First-principles data

baddeleyite-type titanium dioxide (P2_1/c) / PBEsol / volume 9.6 Å³ per atom [measured: volume = 8.68 Å³/atom (diffraction)]
Cd4AtCl7 (P1) / PBEsol / volume 33.6 Å³ per atom
Sb6 Sc5 Zr1 (C2/m) / PBEsol / volume 24.3 Å³ per atom
cubic perovskite cesium cadmium chloride / r2SCAN / volume 29.1 Å³ per atom [measured: volume = 28.12 Å³/atom (diffraction)]